First-principles data

Task: estimate the LAK result for Li$_{3}$N [P6/mmm, No. 191].
Answer: computed VBM–CBM gap 1.71 eV
Experimentally, it has a band gap of 2.18 eV (hexagonal alpha-Li3N, single crystal, optical measurement).

Q: What does optB88-vdW give for pyrochlore Cd$_{2}$O$_{7}$Re$_{2}$?
A: The computed VBM–CBM gap is 0.00 eV.
When it is measured, the band gap is 0 eV (pyrochlore, a metal, no gap).

Task: estimate the HSEsol result for CuNb$_{3}$O$_{8}$ [P2$_{1}$/c, No. 14].
Answer: computed VBM–CBM gap 1.96 eV
In experiments on CuNb3O8 (P21/c), the band gap is 1.3 eV (300 K).

Task: estimate the HSE06 with spin-orbit coupling result for cubic CsSnCl3 [Pm-3m] (on the r2SCAN+rVV10 structure).
Answer: computed VBM–CBM gap 0.78 eV
In the lab, it shows a band gap of 2.83 eV (cubic perovskite, powder, 300 K, UV-visible diffuse reflectance).

Task: estimate the HSEsol result for inverse spinel In$_{2}$MgS$_{4}$ [Imma, No. 74].
Answer: computed VBM–CBM gap 2.04 eV

Q: What does B3LYP give for AgCl$_{6}$Cs$_{2}$In double perovskite?
A: The computed VBM–CBM gap is 2.78 eV.

Q: What does PBE0 give for forsterite (Mg2SiO4) [Pnma]?
A: The computed VBM–CBM gap is 7.44 eV.
When it is measured, the band gap is 8.8 eV (forsterite, 298 K, approximate value).

Task: estimate the HSE result for chalcopyrite CdSiAs2 [I-42d] (on the r2SCAN structure).
Answer: computed VBM–CBM gap 1.42 eV
Experiment gives it a band gap of 1.55 eV (chalcopyrite, 298 K, direct).

Q: What does PBE0 give for orthorhombic FeLuO$_{3}$ [Pnma, No. 62]?
A: The computed VBM–CBM gap is 4.46 eV.
As measured, FeLuO3 (Pnma) has an optical gap of 2.06 eV (taking the gap as direct, at an unstated temperature, from a Tauc plot of absorbance, on a powder).

Task: estimate the PBE+D3 result for NbO$_{6}$Sr$_{2}$Yb [P2$_{1}$/c, No. 14].
Answer: computed VBM–CBM gap 0.00 eV

Q: What does HSE06, corrected for spin-orbit coupling give for Ba$_{2}$O$_{18}$Te$_{3}$V$_{4}$ [C2/c, No. 15]?
A: The computed VBM–CBM gap is 4.29 eV.

Task: estimate the r2SCAN0 result for parascandolaite (F$_{3}$KMg).
Answer: computed VBM–CBM gap 11.12 eV